## SrPd₂Au₄ (space group I4/mmm)
DFT (r2SCAN) results
E_f: -0.46 eV/atom

## Tl₂O (space group R-3m)
r²SCAN+rVV10 results
E_f: -0.68 eV/atom
observed: formation enthalpy = -179 kJ/mol

## Sr₂CaPt (space group Cmcm)
r²SCAN+rVV10 results
E_f: -0.53 eV/atom

## CsAcF₄ (space group P4/mmm)
DFT (r2SCAN) results
E_f: -4.00 eV/atom

## CrSbS₂ (space group P2₁/m)
DFT (r2SCAN) results
E_f: -0.68 eV/atom

## Rb₂Cr₂GeSe₆ (space group C2/m)
r²SCAN+rVV10 results
E_f: -0.90 eV/atom

## TiIrAl (space group P63/mmc)
DFT (r2SCAN) results
E_f: -0.86 eV/atom

## K₃Pb₂PaS₆ (space group C2/m)
r²SCAN+rVV10 results
E_f: -1.43 eV/atom

## Ag₃CoPd₃O₈ (space group C2/m)
r²SCAN+U results
E_f: -0.52 eV/atom

## Zr₂Co₃Ge₄ (space group Cmce)
DFT (r2SCAN) results
E_f: -0.47 eV/atom

## V₂MnRu₅ (space group I4/mmm)
DFT (r2SCAN) results
E_f: -0.09 eV/atom

## AgZnIrF6 (space group P-31c)
DFT (r2SCAN) results
E_f: -1.79 eV/atom